Calculated properties

According to PET-MAD-S 1.6 (machine-learned potential), Pb substituting for In in In2GaAlSb4 [Pmm2] (1 in 8) has an energy of substitution of 0.84 eV.

According to PBEsol, Ta3WC4 [Pm-3m] has a crystal density of 14.95 g/cm^3, an average nearest-neighbor distance of 2.208 angstrom, a cell parameter a of 4.415 angstrom, an average distance from Ta to its 6 nearest neighbors of 2.208 angstrom and an average distance from W to its 6 nearest neighbors of 2.208 angstrom.

At the LDA level, Y_Ta^{0} (site 2 of 2) in LaYTa2O8 [C2] (24-atom cell) shows a net spin magnetization integrated over the cell of 2 μB and a highest spin magnetic moment among all atomic sites of 0.386 μB.

At the r2SCAN level, a (010)-oriented D011 NiAl3 surface (11.0 Å film) shows a WF of 3.88 eV.

According to LDA, a thin (111)-oriented layer of Ni (about 14 Å thick, with Ru for the outermost Ni) has a WF of 5.58 eV.

At the PET-OMat-S (machine-learned potential) level, Sn2Ge2TeSe3 [Cm] shows a transverse sound velocity vt of the polycrystalline aggregate of 1.615 km/s and a ΘD (elastic) of 176.7 K.

According to PBE, Hg_Sb in a sheet of Sb2Se3 (1 in 14) (remark: doubtful) has a WF of 5.46 eV.

At the PBEsol level, orthorhombic perovskite NaZnF3 shows an atomic volume of 11.7 Å^3/atom. Experimentally, it has a volume of 11.72 Å³/atom (293 K, diffraction).